[rev-vdW-DF2] SnO (tin monoxide) (Cmc2_1, orthorhombic): lattice parameter along the a axis = 4.600 Å, b lattice parameter = 5.156 Å, unit-cell edge length c = 12.13 Å, calculated density = 6.218 g/cm3, ⟨d_NN⟩ = 2.162 Å, closest interatomic contact involving tin = 2.162 Å [measured: a = 5, b = 5.72, c = 11.12 Å (diffraction, on the paper's own axes); SnO (tetragonal, P4/nmm): density = 6.446 g/cm³]
[PBE] SmNi9Pb2 (I4_1/amd, tetragonal): lattice parameter along the a axis = 10.20 Å, unit-cell edge length c = 6.780 Å
[r²SCAN] Au2ZnSiS4 (I-42m), at 4 GPa: lattice parameter along the a axis = 5.188 Å, unit-cell edge length c = 11.61 Å, calculated density = 6.543 g/cm3, ⟨d_NN⟩ = 2.237 Å
[LDA] Hf2TiSiO8 (I-4m2, tetragonal), biaxially strained by +1% in the (001) plane: lattice parameter along the a axis = 6.684 Å, unit-cell edge length c = 6.071 Å, calculated density = 6.869 g/cm3, ⟨d_NN⟩ = 1.777 Å, smallest first-neighbour distance of titanium = 1.778 Å, maximum distance from Ti to its first-shell neighbors = 1.778 Å
[PBEsol] α-gallium oxide, 2 GPa: lattice parameter along the a axis = 4.993 Å, unit-cell edge length c = 13.41 Å, calculated density = 6.452 g/cm3, ⟨d_NN⟩ = 1.926 Å, mean bond length between the Ga site and its 6 nearest neighbours = 2.000 Å [measured: Ga2O3 (corundum type, R-3c) at ambient pressure: a = 4.98, c = 13.49 Å; Ga2O3 (α, corundum, R-3c) at ambient pressure: density = 6.4666 g/cm³]
[PBE] Tm2NiSn4 (Cmcm, orthorhombic): lattice parameter along the a axis = 4.380 Å, b lattice parameter = 34.22 Å, unit-cell edge length c = 4.352 Å
[PBEsol] ordered HgSe0.5Te0.5 (P3m1, trigonal): lattice parameter along the a axis = 4.477 Å, unit-cell edge length c = 7.337 Å, calculated density = 7.923 g/cm3, ⟨d_NN⟩ = 2.701 Å
[PBE] ordered Sn0.5Ge0.25Si0.25 (R3m, rhombohedral): lattice parameter along the a axis = 4.335 Å, unit-cell edge length c = 21.24 Å, calculated density = 4.873 g/cm3, ⟨d_NN⟩ = 2.544 Å
[PBEsol] ordered LiTa0.5Nb0.5O3 (R3, rhombohedral), biaxially strained by +1% in the (0001) plane: lattice parameter along the a axis = 5.189 Å, unit-cell edge length c = 13.71 Å, calculated density = 5.978 g/cm3, ⟨d_NN⟩ = 1.940 Å, smallest first-neighbour distance of lithium = 2.065 Å, maximum distance from Li to its first-shell neighbors = 2.292 Å
[PBE] Ga2Al4AsPSb4 (P3m1), -0.8% biaxial strain in the (0001) plane: lattice parameter along the a axis = 4.225 Å, unit-cell edge length c = 20.97 Å, calculated density = 4.305 g/cm3, ⟨d_NN⟩ = 2.552 Å, smallest first-neighbour distance of arsenic = 2.495 Å, maximum distance from As to its first-shell neighbors = 2.550 Å
[PBE] Lu2CoGe2 (C2/m, monoclinic): lattice parameter along the a axis = 10.19 Å, b lattice parameter = 4.141 Å, unit-cell edge length c = 9.989 Å, angle between the a and c axes of the conventional cell = 117.3 deg
[PBE] Li2BiAsF12 (P-1, triclinic), biaxially strained by -0.8% in the (001) plane: lattice parameter along the a axis = 5.308 Å, b lattice parameter = 5.482 Å, unit-cell edge length c = 9.287 Å, calculated density = 3.878 g/cm3, ⟨d_NN⟩ = 1.910 Å, smallest first-neighbour distance of arsenic = 1.767 Å
[PBE] CsKClI (R3m): lattice parameter along the a axis = 5.000 Å, unit-cell edge length c = 25.02 Å, calculated density = 3.074 g/cm3, ⟨d_NN⟩ = 3.447 Å
[PBE] wurtzite InN (P63mc), at 3 GPa: lattice parameter along the a axis = 3.554 Å, unit-cell edge length c = 5.741 Å, calculated density = 6.815 g/cm3, ⟨d_NN⟩ = 2.166 Å, closest interatomic contact involving indium = 2.166 Å [measured: InN (P63mc) at ambient pressure: a = 3.533, c = 5.692 Å, density = 6.81 g/cm³ (298 K)]
[rev-vdW-DF2] ordered NbWSe2.5Te1.5 (P3m1, trigonal): lattice parameter along the a axis = 3.460 Å, unit-cell edge length c = 26.61 Å, calculated density = 8.011 g/cm3, ⟨d_NN⟩ = 2.628 Å
[PBE] ErMnSi (Pnma, orthorhombic): lattice parameter along the a axis = 6.888 Å, b lattice parameter = 4.076 Å, unit-cell edge length c = 7.674 Å
[PBE] ordered Hf0.25Zr0.25Ti0.5O2 (Pm, monoclinic): lattice parameter along the a axis = 4.747 Å, b lattice parameter = 3.129 Å, unit-cell edge length c = 9.514 Å, calculated density = 5.798 g/cm3, ⟨d_NN⟩ = 2.002 Å, angle between the a and c axes of the conventional cell = 90.06 deg
[r²SCAN] Mo (molybdenum) (Im-3m, cubic), 4.5 GPa: lattice parameter along the a axis = 3.137 Å, calculated density = 10.33 g/cm3, ⟨d_NN⟩ = 2.716 Å, smallest first-neighbour distance of molybdenum = 2.716 Å, maximum distance from Mo to its first-shell neighbors = 2.716 Å, change in cell volume = -1.578 % [measured: Mo (bcc, Im-3m) at ambient pressure: a = 3.147 Å (high-purity compact metal), density = 10.2 g/cm³ (298 K)]
[PBE] Ag5Pb2O6 (P-31m, trigonal): lattice parameter along the a axis = 6.056 Å, unit-cell edge length c = 6.503 Å, calculated density = 8.440 g/cm3, ⟨d_NN⟩ = 2.184 Å [measured: a = 5.932, c = 6.41 Å (hexagonal layered, Kagome silver layers, powder, diffraction)]
[PBE] β-Zn2P2O7 (C2/m), at 3 GPa: lattice parameter along the a axis = 6.596 Å, b lattice parameter = 8.326 Å, unit-cell edge length c = 4.528 Å, calculated density = 4.205 g/cm3, ⟨d_NN⟩ = 1.628 Å, mean bond length between the P site and its 4 nearest neighbours = 1.546 Å [measured: Zn2P2O7 (α, C2/c) at ambient pressure: density = 4.1 g/cm³ (directly measured density)]
[PBEsol] ordered Ba0.5Sr0.5Hf0.5Ti0.5O3 (F-43m, cubic), 5 GPa: lattice parameter along the a axis = 8.008 Å, calculated density = 7.079 g/cm3, ⟨d_NN⟩ = 2.136 Å, smallest first-neighbour distance of hafnium = 2.056 Å, maximum distance from Hf to its first-shell neighbors = 2.056 Å, change in cell volume = -2.611 %
[PBE] emplectite (CuBiS2), biaxially strained by +2.4% in the (001) plane: lattice parameter along the a axis = 6.435 Å, b lattice parameter = 4.043 Å, unit-cell edge length c = 14.10 Å, calculated density = 6.096 g/cm3, ⟨d_NN⟩ = 2.403 Å, smallest first-neighbour distance of sulfur = 2.308 Å [measured: CuBiS2 (Pnma): a = 6.134, b = 3.911, c = 14.548 Å (diffraction, on the paper's own axes); unstrained CuBiS2 (emplectite, Pnma): density = 6.38 g/cm³ (298 K)]
[PBE] cubic SrTiO3 (Pm-3m), +2.25% uniaxial strain along [111]: lattice parameter along the a axis = 3.949 Å, calculated density = 4.951 g/cm3, ⟨d_NN⟩ = 2.133 Å, smallest first-neighbour distance of oxygen = 1.974 Å, maximum distance from O to its first-shell neighbors = 1.974 Å, average Poisson strain = -0.508 % [measured: unstrained SrTiO3 (Pm-3m): density = 5.13 g/cm³ (synthetic); unstrained SrTiO3 (cubic perovskite, Pm-3m): a = 3.905 Å (single crystal, XRD)]
[PBEsol] Ni2InBi (P4mm, tetragonal), 12 GPa: lattice parameter along the a axis = 3.471 Å, unit-cell edge length c = 5.247 Å, calculated density = 11.59 g/cm3, ⟨d_NN⟩ = 2.480 Å, smallest first-neighbour distance of bismuth = 2.513 Å, maximum distance from Bi to its first-shell neighbors = 2.734 Å